Calculated properties

PET-MAD-S 1.6 (machine-learned potential) predicts that GaAl2Sb3 (P3m1) has a modulus of rigidity (Hill average) of 26.64 GPa, an E_VRH of 67.94 GPa, an elastic stiffness constant C11 of 91.57 GPa, an elastic stiffness constant C12 of 32.62 GPa, an elastic stiffness constant C13 of 26.90 GPa and an elastic stiffness constant C33 of 97.52 GPa.
TPSS gives AlIn2PAs2 (Cm, #8) (under uniaxial strain of +0.8% in the [010] direction) a computed smallest direct gap of 1.062 eV.
PBEsol gives TaTiGeSi3 (C2, #5) (at p = 1.5 GPa) a cell volume per atom of 14.3 Å3/atom.
PBE gives Mn4LaC (Amm2, #38) a ΔE_f of 0.08 eV per atom.
PBEsol predicts that Al2InN3 (P3m1, #156) (biaxially strained by -3% in the (0001) plane) has a cell volume per atom of 11.5 Å3/atom.
SevenNet-0 (machine-learned potential) gives SnSiO4 (P-421m, #113) a cell volume per atom of 10.2 Å3/atom.
PBEsol predicts that IrMn3N (Pm-3m, #221) (biaxially strained by -0.5% in the (001) plane) (remark: doubtful) has a cell volume per atom of 10.2 Å3/atom. Experiment gives unstrained IrMn3N (Pm-3m) a volume of 11.98 Å³/atom (diffraction).
PBE gives MgBaSeTe (R3m, #160) a density of 4.854 g/cm3, an average nearest-neighbor distance of 3.045 angstrom, a unit-cell parameter a of 4.466 angstrom, a lattice constant c of 21.88 angstrom and an average nearest-neighbor distance at the 6-coordinate Se site of 3.105 angstrom.